DFT results

rev-vdW-DF2 run on CdInN (space group P4/nmm) finished: heat of formation = 0.42 eV/atom
PBEsol run on Al4 Au3 Co1 (space group P-3m1) finished: near-Fermi-level density of states (DOS, window half-width ≈ 0.2 eV) = 0.503 states/eV per atom
HSE06+D3 run on C24H18N6 (space group P-1) finished: unit-cell parameter a = 6.921 Å, b = 8.584 Å, c = 9.483 Å, ρ = 1.354 g/cm³, average distance from each atom to its closest neighbor = 1.153 Å, minimum first-shell coordination distance d_min of H = 1.019 Å [measured: a = 6.899, b = 8.655, c = 9.67 Å (single crystal, 298 K, single-crystal X-ray diffraction, on the paper's own axes)]
LDA run on C1 S2 (space group P42/mnm) (remark: doubtful) finished: average electron effective mass = 0.97 m0
PBEsol+D3 run on Cs3 F1 H2 (space group Immm) (remark: doubtful) finished: harmonic mean of the directional hole effective masses = 0.999 m0
r2SCAN run on Au1 Cu1 Pd6 (space group P4/mmm), +1.2% strain applied along the [001] axis finished: atomic volume = 14.9 A^3/atom
TM run on Bi2 Mn6 Ni1 (space group P-62m), (10-10) biaxial strain, ε = -3% (remark: doubtful) finished: spin polarization near the Fermi level = 15.19 %
r2SCAN run on C1 W1 (space group P4/nmm), (100) biaxial strain, ε = +0.75% finished: near-Fermi-level density of states (DOS, window half-width ≈ 0.2 eV) = 0.463 states/eV per atom, average vF = 7.358 10⁵ m/s, elastic strain energy = 1.952 meV per atom, mean biaxial stress (tension positive) = 4.474 GPa
r2SCAN run on Zr4Te5S (space group C2/m), +1.5% biaxial strain in the (010) plane finished: unit-cell parameter a = 17.81 Å, b = 3.880 Å, c = 8.132 Å, ρ = 6.263 g/cm³, average distance from each atom to its closest neighbor = 2.736 Å, minimum first-shell coordination distance d_min of S = 2.518 Å
r2SCAN run on Ag1 Cd1 Cu1 Ge1 Se2 Te2 (space group P1) finished: unit-cell parameter a = 6.088 Å, b = 6.109 Å, c = 7.233 Å, ρ = 5.829 g/cm³, average distance from each atom to its closest neighbor = 2.512 Å
PBEsol run on Al1 Co2 Nb1 Ru2 (space group Imm2) finished: computed band-gap energy = 0.00 eV
HSE06 run on C6 Fe1 K2 Mn1 N6 (space group Fm-3m) finished: largest atomic spin magnetic moment = 4.556 μB
r2SCAN run on Ca1 I6 K1 Na1 Sr1 (space group R3) finished: atomic volume = 43.9 A^3/atom
TM run on Ta2Ir5RuGe4 (space group I4/mmm) (remark: doubtful: it includes the strain energy of another functional's geometry) finished: heat of formation = -0.38 eV/atom
PET-OMAD-S (machine-learned potential) run on Ge1 Pb1 Pt5 (space group P4/mmm) finished: lowest optical phonon frequency at Γ (imaginary shown as negative) = 59.25 cm⁻¹
HSE06 run on Mn1 Pd4 Pt1 (space group C2/m), (001) biaxial strain, ε = +3% finished: net spin moment = 0.15 μ_B/atom